Simulation summary

Bi2STe2 [P2/m] was studied in BEEF-vdW, where its volume equals 35.0 Å³ per atom. In the lab, Bi2STe2 (R-3m) shows a volume of 32.29 Å³/atom (diffraction).
B2 TaRu (under 1.5 GPa) was studied in LAK, where its volume equals 16.3 Å³ per atom. In experiments on TaRu (Pm-3m) at ambient pressure, the volume is 16.19 Å³/atom (diffraction).
Within PBEsol, Ti3Ru2Cu [P4/mmm] is found to have a volume of 14.1 Å³ per atom.
Hf2Sn3S6Se4 [P3m1] (at 3 GPa) was studied in PET-MAD-S 1.6+D3(BJ) (machine-learned potential), where its volume equals 22.2 Å³ per atom.
Sc6AlSn [P4/mmm] was studied in MACE-MPA-0 (machine-learned potential), where its volume equals 22.6 Å³ per atom.
Within PBEsol, In4Al3P3As4 [R3m] (under 4.5 GPa) is found to have a volume of 23.2 Å³ per atom.
Within PBEsol, Pb4CdS2Te3 [Cm] (at 2 GPa) is found to have a volume of 27.9 Å³ per atom.
Within WC, CoNiAl2 [I4/mmm] is found to have a volume of 11.6 Å³ per atom.